Formula; Space group; Case; Functional; Remark; Result; measured
zinc-blende AlP; F-43m; -; DFT-r2SCAN; -; lattice thermal conductivity in its best direction at 300 K by the Boltzmann equation in r2SCAN 106.48 W/(m K); -
sulfur(IV) fluoride; Fdd2, #43; -; HSE06+D3; -; net moment 0.00 μB per atom; -
cesium americium oxide (CsAmO4); P21/c, #14; -; DFT-r2SCAN; the magnetic order is undecided; net moment 0.33 μB per atom; -
Be3Si4CN6; R3; -; time-dependent r2SCAN; -; main peak of electron energy loss by TDDFT 24.3 eV; -
FeCo2 intermetallic; P-3m1, #164; -; DFT-r2SCAN; -; net moment 2.22 μB per atom; -
NaAl4Mo3Re4O27; Pmc21; -; DFT-r2SCAN; -; "density 5.26 g/cm³; energy above competing phases 69 meV/atom; cohesive energy 5.79 eV/atom; states at Fermi level 0.08 per eV per atom"; -
calcium zinc oxide (CaZn3O4); Pmn21, #31; -; a switching path (energies and Berry phases in r2SCAN); -; ideal switching field 16.4 MV/cm; -
magnesium tin phosphide (MgSnP2); I-42d, #122; temperature: 300; Boltzmann equation in PET-MAD, on a structure that the potential relaxed and DFT didn't; -; "mean lattice thermal conductivity at 300 K by the Boltzmann equation in a learned potential 16.25 W/(m K); lattice thermal conductivity in its best direction at 300 K by the Boltzmann equation in a learned potential 17.06 W/(m K); lattice thermal conductivity in its worst direction at 300 K by the Boltzmann equation in a learned potential 15.84 W/(m K); ratio of the best direction's lattice thermal conductivity to the worst's at 300 K by the Boltzmann equation in a learned potential 1.08; mean lattice thermal conductivity with one isotope of each element at 300 K by the Boltzmann equation in a learned potential 17.07 W/(m K); mean width of the phonons, as a share of their frequency, at 300 K by the Boltzmann equation in a learned potential 0.74 %"; -
HfPtZn2 intermetallic; Fm-3m, #225; (211) facet; DFT-r2SCAN; -; surface energy 1.40 J/m²; -
GeOsS; Pmn21, #31; -; DFT-HSE06; -; least vertical distance from the electrons' band to the next, near its edge, in HSE06, up to 5 eV 0.33 eV; -
NiSi3P4; Pmc21; -; DFT-r2SCAN; -; net moment 0.00 μB per atom; -
cadmium tin iodide (CdSn2I6); R-3, #148; carriers: holes; DFT-HSE06; -; "hole mass in HSE06, in the lightest direction 1.03 mₑ; hole mass in HSE06, in the heaviest direction 2.14 mₑ; assured density-of-states mass of the holes in HSE06 4.64 mₑ; complexity factor of the holes in HSE06 7.2; assured complexity factor of the holes in HSE06 7.2; least vertical distance from the holes' band to the next, near its edge, in HSE06 0.18 eV"; -
RuOBr2; Immm, #71; -; vdW-DF-cx; -; volume 20.3 Å³ per atom; -
beta-gallium sesquioxide; C2/m, #12; -; DFT-HSE06; -; "lattice thermal conductivity along a at 300 K by the Boltzmann equation in HSE06 12.63 W/(m K); lattice thermal conductivity along b at 300 K by the Boltzmann equation in HSE06 20.82 W/(m K); lattice thermal conductivity along c at 300 K by the Boltzmann equation in HSE06 15.71 W/(m K); free path beyond which half of the heat is carried at 300 K by the Boltzmann equation in HSE06 67.6 nm; mean lattice thermal conductivity with one isotope of each element at 300 K by the Boltzmann equation in HSE06 16.60 W/(m K); share of the heat-carrying phonons' scattering that is by four-phonon collisions at 300 K by the Boltzmann equation in HSE06 5.1 %"; thermal conductivity 21 W/(m K) (β), thermal conductivity 0.2 W/(cm K) (β)
(NH4)3Pb3BiTe4F4; P3m1, #156; -; DFT-HSE06; -; calculated least direct gap 1.10 eV; -
LuBeAsTe; P3m1, #156; -; DFT-r2SCAN; -; "shear modulus 47 GPa; Young's modulus 114 GPa"; -
hafnium zirconium boride (Hf3ZrB4); Pm, #6; -; DFT-r2SCAN; -; "density 10.64 g/cm³; cohesive energy 6.99 eV/atom; states at Fermi level 0.40 per eV per atom"; -
Tl2AgBrCl2; P1, #1; -; DFT-r2SCAN; -; net moment 0.00 μB per atom; -
Si3N4; P2/m; -; DFT-r2SCAN; -; volume 11.2 Å³ per atom; Si3N4 (P63/m): volume 10.39 Å³/atom (200 K, diffraction)
sodium nitride (Na2N); P4/nmm, #129; -; r2SCAN+rVV10, harmonic; -; "lowest phonon among the waves that double the cell (negative if imaginary) by r2SCAN 12 cm⁻¹; highest phonon at Γ without the LO shift by r2SCAN 1806 cm⁻¹; lowest optical phonon at Γ (negative if imaginary) by r2SCAN 26 cm⁻¹; top of the phonon spectrum by r2SCAN 1806 cm⁻¹"; -
thorium protactinium carbide (Th3PaC4); Fmm2, #42; -; DFT-r2SCAN; -; calculated band gap 0.00 eV; -
Y3HfInAlSi4; Pm, #6; -; DFT-r2SCAN; -; bulk modulus 91 GPa; -
Pb25Mg7Se8S24; R3m, #160; -; DFT-HSE06; -; calculated band gap with spin-orbit coupling 0.66 eV; -
BaGeTeO6; P312, #149; -; DFT-HSE06; -; calculated band gap 5.03 eV; -
bismuth cadmium telluride (Bi6CdTe4); R-3m, #166; -; r2SCAN+rVV10; -; "shear modulus 17 GPa; Young's modulus 43 GPa"; -
MgTaVIr3Sb3; Cm, #8; -; Meep, on r2SCAN with the gap of HSE06; -; "wire-grid extinction ratio at 365 nm 53.3 dB; wire-grid transmittance at 365 nm 57 %"; -
(110) RbBaSr3MgSbTe4 surface; P4/nmm, #129; -; DFT-r2SCAN; -; surface energy 0.37 J/m²; -
CaPt4Sn12; Im-3; -; DFT-r2SCAN; -; net moment 0.00 μB per atom; -
actinium arsenide (AcAs); Fm-3m, #225; -; DFT-r2SCAN; -; "shear modulus 41 GPa; Young's modulus 101 GPa"; -
magnesium titanium oxide (Mg2Ti3O8); P-1, #2; (101) facet; DFT-r2SCAN; -; surface energy 1.06 J/m²; -
Sc9Re12Ru8N6; P312; -; DFT-r2SCAN; -; energy of formation -0.76 eV per atom; -
copper iron indium selenide (CuFe2InSe4); I-42m, #121; (102) facet; DFT-r2SCAN; -; surface energy 0.42 J/m²; -